First-principles data

ScGe2GaSeS4 (Cm, #8), fixed ScGe2SbSeS4 cell by HSE -> calculated energy gap 0.68 eV
Sn2Si2CGe3 (Amm2, #38), -1.5% uniaxial deformation along [001] by r²SCAN -> calculated energy gap 0.00 eV
Ir2MgAl (P4/mmm, #123) by HSE03 -> calculated energy gap 0.00 eV
stannite Ag2CoSnS4 by r²SCAN -> calculated energy gap 0.42 eV
TeF6 (Im-3m, #229), pressurized to 8 GPa by DD-PBE0 -> calculated energy gap 11.37 eV
MgHg2Zn3S6 (Cm, #8) by GW (G0W0@r2SCAN) -> calculated energy gap 2.25 eV
ordered Cd0.2Zn0.8Se (I-4m2, #119), fixed MgZn4Se5 cell by TPSSh -> calculated energy gap 1.92 eV; vs measured: Cd0.2Zn0.8Se (alloy, zincblende, F-43m): band gap 2.37 eV (film, 300 K, spectroscopic ellipsometry)
ordered Mg0.5Cd0.25Zn0.25Se (R3m, #160) by DD-r2SCANH -> calculated energy gap 2.93 eV
Sr2PbS3 (P-3m1, #164) by HSE -> calculated energy gap 2.77 eV
CrZnSn2O6 (R3, #146) by HSE -> calculated energy gap 0.00 eV
Y2C electride (R-3m), -0.8% biaxial strain in the (0001) plane by r²SCAN -> calculated energy gap 0.00 eV; vs measured: unstrained Y2C (R-3m): band gap 0 eV (metallic, no gap)
ScInW2O8 (P-3m1, #164), pressurized to 6 GPa by HSE -> calculated energy gap 3.30 eV